Computed values

Crystal  Symmetry  Case  Functional  Remark  Result  experiment
NbWFe2Ga4Ge4  I-42m  -  DFT (PBEsol)  not the ground state  net magnetic moment 0.31 μB/atom  -
K2AgI3  P-3m1  -  DFT-LDA  -  lowest optical phonon at the zone centre (negative if imaginary) 45.93 cm⁻¹  -
W6GaAl  Pm-3  -  DFT (PBE)  -  density of states within about 0.2 eV of the Fermi level 0.400 states/eV per atom  -
antimony(III) sulfide  #166  +1.5% biaxial strain in the (0001) plane  r2SCAN+D4  -  volume 24.8 Å³/atom  unstrained Sb2S3 (Pnma): volume = 24.22 Å³/atom (128 K, diffraction)
Ho6Ni2Sn  Immm  -  DFT (PBE)  -  volume 25.0 Å³/atom  -
Si4C3Ge  Amm2  +1.6% uniaxial strain along [010]  r2SCAN meta-GGA  -  density of states within about 0.2 eV of the Fermi level 0.095 states/eV per atom; energy relative to the unstrained cell 2.657 meV/atom; uniaxial stress, positive in tension 4.202 GPa  -
Ir6PbGe  #187  -  DFT (PBE)  -  density 19.02 g/cm³; mean distance to the nearest neighbour 2.742 Å; lattice constant a 5.684 Å; lattice constant c 4.471 Å; mean distance from the Ir site to its 12 nearest neighbours 2.805 Å  -
CsPbI2Br  #123  -  revPBE+D3  doubtful  energy relative to the Pmmm structure -37.15 meV/atom  -
Cu2OF2  C2/m  -  rev-vdW-DF2  -  volume 11.7 Å³/atom  -
Zr3CN2  #12  C2/m order with 44% unlike pairs  vdW-DF-cx  -  volume 12.3 Å³/atom  -
Co2RuO4  #74  +2% uniaxial strain along [010]  DFT (PBE)  -  net magnetic moment 0.38 μB/atom  -
CaZrIr6Si4  #191  -  DFT (PBEsol)  doubtful: it includes the strain energy of another functional's geometry  formation energy -0.75 eV/atom  -
1T-HfSe2  P-3m1  -1% biaxial strain in the (0001) plane  PBE+D3(BJ)  -  lowest optical phonon at the zone centre (negative if imaginary) 93.12 cm⁻¹  -
B1 calcium sulphide  -  -  r2SCAN meta-GGA  -  lattice constant a 5.704 Å; density 2.582 g/cm³; mean distance to the nearest neighbour 2.852 Å; shortest distance from Ca to its first shell of neighbours 2.852 Å; longest distance from Ca to its first shell of neighbours 2.852 Å  a = 5.69 Å (cubic), density = 2.602 g/cm³ (rock salt, 298 K, X-ray density)
FeAs  Pnma  on the lattice of FeP  DFT (PBE)  -  calculated band gap 0.00 eV  -
Pt2Al3  #164  -  EAM (force field)  -  volume 16.4 Å³/atom  -